First-principles data

GGA-PBEsol run on As31Te in R3m finished: lattice parameter along the a axis = 15.17 Å, unit cell dimension c = 10.25 Å
GGA-PBEsol run on YMg4Ca in P-6m2 finished: mean atomic volume = 26.3 Å^3/atom
PET-OMAD-S (machine-learned potential) run on Zr3Se4S2, atomically thin sheet (remark: doubtful: the cell and its end members may not have kept one structure) finished: E_mix (reference: ZrSe2 and ZrS2 sheets of the same type) = -1.738 meV/atom
DFT-LDA run on ordered NiGe0.5Si0.5 in P21/m (remark: doubtful: it includes the strain energy of another functional's geometry) finished: E_form = -0.45 eV/atom
MACE-MPA-0 (machine-learned potential) run on CdPb2S2Se in P-3m1, neutral vacancy on the S sublattice, 24-atom supercell, referenced to the pure elements finished: ΔE_f = 1.60 eV
SevenNet-0 (machine-learned potential) run on AlB2P2Sb in P3m1, (11-20) facet, film 3.6 angstroms in thickness finished: surface energy σ = 0.47 J/m2
r²SCAN run on W3NbSe8 in P-6m2, neutral vacancy on the W sublattice (site 2 of 2), supercell of 36 atoms finished: DOS within ~0.4 eV of E_F = 0.447 states/eV per atom
GGA-PBE run on PdIrSi2 in Pmn21, (100) facet, film 5.3 angstroms in thickness finished: work function = 4.81 eV
rev-vdW-DF2 run on BiLiSeTe in Pmn21, (100) facet, film 4.4 angstroms in thickness finished: ionisation energy = 5.00 eV
WC run on TaTiGe2Si2 in F222 finished: theoretical E_g = 0.00 eV
revPBE run on Ir3RuSi8 in Cmmm finished: DOS within ~0.4 eV of E_F = 0.443 states/eV per atom
GGA-PBEsol run on NbAs2 in C2/m finished: lattice parameter along the a axis = 9.338 Å, b = 3.363 Å, unit cell dimension c = 7.772 Å, crystal density = 7.583 g/cm³, average distance from each atom to its closest neighbor = 2.598 Å, β angle of the conventional unit cell = 119.4 ° [lab value: a = 9.356, b = 3.382, c = 7.797 Å (powder XRD, on the paper's own axes), density = 7.41 g/cm³ (monoclinic)]
GGA-PBEsol run on Cr2Nb2CN in P21/m, (010) facet, film 6.1 angstroms in thickness finished: work function = 3.86 eV
HSE06@PBE run on GeSb2S4 in R3m, neutral Ge vacancy, 28-atom cell (remark: doubtful: a single step from semilocal orbitals may not be sound here) finished: theoretical width of the largest electronic gap close to E_F = 0.753 eV, theoretical occupied-unoccupied gap = 0.753 eV
PBE+D3(BJ) run on W2NbTaS4Se4 in P-6m2 finished: crystal density = 7.803 g/cm³, average distance from each atom to its closest neighbor = 2.500 Å, lattice parameter along the a axis = 3.290 Å, unit cell dimension c = 24.64 Å, average bond length from Nb to its 6 closest atoms = 2.464 Å, average bond length from Ta to its 6 closest atoms = 2.464 Å
DFT-LDA run on ordered ZnS0.5Se0.5 in R3m, (11-20) facet, film 5.8 angstroms in thickness finished: ionisation energy = 5.93 eV